| crystal | symmetry | system | method | remark | calculated band gap [eV] | lab value |
|---|---|---|---|---|---|---|
| As<sub>4</sub>Se<sub>3</sub> | Pnma | - | r2SCAN+rVV10 | - | 1.5 | - |
| As<sub>2</sub>TeSe<sub>2</sub> | P2<sub>1</sub>/c | - | r2SCAN+rVV10 | - | 1.2 | As2TeSe2 (amorphous): optical gap 1.01 eV (optical absorption edge) |
| ScEr<sub>7</sub>Na<sub>24</sub>Br<sub>48</sub> | P-1 | - | HSE06 | 4f levels left out | 4.7 | - |
| orthorhombic BeSiN2 | Pna21 | - | DD-RSH-CAM | - | 7.5 | - |
| Au2In2TeS3 | C2 | - | HSE06 | - | 1.7 | - |
| Y<sub>2</sub>SrO<sub>4</sub> | Pnma | - | an optimally tuned hybrid with spin-orbit coupling | - | 6.2 | band gap 6.1 eV (vacuum-ultraviolet reflectance) |
| Pb2HgO2(SO4) | P-1 | - | G0W0 with spin-orbit coupling | - | 4.5 | - |
| AsSe2 | C2 | - | HSE06 | - | 1.8 | - |
| maleevite (BaSi<sub>2</sub>B<sub>2</sub>O<sub>8</sub>) | - | - | HSE06 | - | 7.5 | - |
| AgGe2Te3 | P-1 | - | HSE06 | - | 0.5 | - |
| Ga3AlP4 | I-42m | - | HSE06 | - | 2.3 | - |
| BeCd<sub>3</sub>Te<sub>4</sub> | P-43m | start: HSE06 | G0W0 from HSE06 with spin-orbit coupling | - | 2.3 | - |